[r2SCAN meta-GGA] rhombohedral In2Au3Zr2 (R-3m, rhombohedral): cell volume per atom = 21.6 A^3/atom
[HSE06 hybrid DFT] orthorhombic Rh3TiSc2 (Cmmm, orthorhombic): density of states N(E) averaged over approximately E_F ± 0.2 eV = 0.499 states/eV per atom
[PET-MAD-S 1.6 (machine-learned potential)] orthorhombic BiCa2Sb2 (Immm, orthorhombic), (100) biaxial strain, ε = +2.4%: energy relative to the unstrained structure = 7.311 meV/atom, average in-plane stress (σ_xx + σ_yy)/2 (tensile > 0) = 1.544 GPa
[DFT (PBEsol)] YVO4 (Cmcm): cell volume per atom = 14.8 A^3/atom [measured: YVO4 (I41/amd): volume = 13.28 Å³/atom (diffraction)]
[r2SCAN meta-GGA] cubic PtBe5 (F-43m, cubic), [001], [110] shear strain component = +1.12%: mean nearest-neighbour (NN) spacing = 2.217 Å, minimum first-shell distance around Be = 2.093 Å, longest center-to-vertex distance in the Be coordination polyhedron = 2.596 Å
[r2SCAN+D3(BJ)-ATM] chalcostibite copper antimony disulfide, (001) biaxial strain, ε = -0.8%: calculated energy gap = 1.04 eV [measured: CuSbS2 (Pnma): band gap = 1.5 eV (direct, p-type)]
[r2SCAN meta-GGA] tetragonal PtGdInGe2 (I-4m2, tetragonal): min. optical phonon freq. at Γ (imag. as negative) = 32.42 cm⁻¹
[DFT (PBEsol)] orthorhombic Zr2CN (Pmmn, orthorhombic): EPC constant λ = 0.377, electron mean free path (EMFP) at 300 K = 10.69 nm
[AK13] KTlO2 (P63/mmc): calculated smallest valence-to-conduction band gap at the same k-point = 1.934 eV
[LDA+SOC] cubic MgSr2Ba (Fm-3m, cubic) (remark: doubtful): density of states N(E) averaged over approximately E_F ± 0.2 eV = 1.042 states/eV per atom, mean carrier speed at the Fermi energy = 2.750 10⁵ m/s
[DFT (PBEsol)] cubic ZnCuZrMg (F-43m, cubic): C44 = 73.67 GPa, Voigt-Reuss-Hill Poisson ratio ν_VRH = 0.277, aggregate compressional wave velocity V_P = 5.277 km s⁻¹, speed of sound (shear waves, polycrystal) = 2.929 km s⁻¹, θ_D^el = 382.8 K
[r2SCAN meta-GGA] orthorhombic CuAl2 (Pmmm, orthorhombic): density of states N(E) averaged over approximately E_F ± 0.2 eV = 0.282 states/eV per atom
[HSE06 hybrid DFT] orthorhombic Al3WTi2 (Cmmm, orthorhombic): calculated energy gap = 0.00 eV
[r2SCAN meta-GGA] cubic AgCu4Y (F-43m, cubic), same cell size and shape as YPd4Ag: mean nearest-neighbour (NN) spacing = 2.778 Å, average distance from the Cu site to its 6 nearest neighbors = 2.646 Å
[DFT-LDA] rhombohedral AlInN2 (R-3m, rhombohedral), (11-20) biaxial strain, ε = +1.6%: calculated energy gap = 1.59 eV [measured: Al0.5In0.5N (alloy, wurtzite, P63mc): optical gap = 2.56 eV (film, sputtered on sapphire, degenerate n-type 10^20-10^21 cm-3, Burstein-Moss shifted)]
[r2SCAN+D3(BJ)] triclinic SnIn2Si3O11 (P1, triclinic): ΔH_f = -2.30 eV per atom